r2SCAN+U predicts that monoclinic GdV₂O₄ in C2 has a formation energy of -2.87 eV per atom. DFT-r2SCAN gives a chemically disordered alloy of AlRhO₃ in R-3c a formation energy of -2.04 eV per atom. DFT-r2SCAN predicts that a chemically disordered alloy of TiHfCuSn (25% Ti) in P6₃mc has a formation energy of -0.28 eV per atom. DFT-r2SCAN predicts that a random alloy of VNbB3 in Cmcm has a formation energy of -0.79 eV per atom. DFT-r2SCAN predicts that a chemically disordered alloy of Cr₀.₇₅Zr₀.₂₅N in Fm-3m has a formation energy of -1.04 eV per atom. DFT-r2SCAN predicts that a random alloy of Fe0.5Ni0.5Si in P213 has a formation energy of -0.38 eV per atom. DFT-r2SCAN predicts that tetragonal palladium difluoride has a formation energy of -1.41 eV per atom. In experiments on it, the formation enthalpy is -495 kJ/mol (at 298 K, by solution calorimetry). r2SCAN+rVV10 gives Tl2SnSeS in P21/m a formation energy of -0.45 eV per atom. r2SCAN+U gives a chemically disordered alloy of BaMo₀.₂Sn₀.₈(PO₄)₂ in C2/m a formation energy of -2.69 eV per atom. DFT-r2SCAN gives a chemically disordered alloy of CuAl₀.₁₂₅Ga₀.₈₇₅Se₂ in I-42d a formation energy of -0.60 eV per atom. r2SCAN+rVV10 predicts that tetragonal AgIn₂AsS₂ in I-4m2 has a formation energy of -0.46 eV per atom. DFT-r2SCAN gives a chemically disordered alloy of SrHf₀.₈₇₅Zr₀.₁₂₅O₃ in I4/mcm (remark: The cell didn't keep the structure that is given, since the atoms of one kind of site moved 0.35 Å together, so its values are those of a distorted form) a formation energy of -3.64 eV per atom. r2SCAN+rVV10 gives monoclinic C₁₈H₁₈Br₂N₂ in P2₁/c a formation energy of -0.01 eV per atom. DFT-r2SCAN gives Co3C in Pnma a formation energy of 0.23 eV per atom. Experiment gives it a formation enthalpy of 3.95 kcal/mol (298 K). r2SCAN+U predicts that monoclinic YFe₂O₄ in C2/m has a formation energy of -2.40 eV per atom. DFT-r2SCAN gives a chemically disordered alloy of Sn₀.₇₅Pt₀.₂₅O₂ in P4₂/mnm a formation energy of -1.55 eV per atom.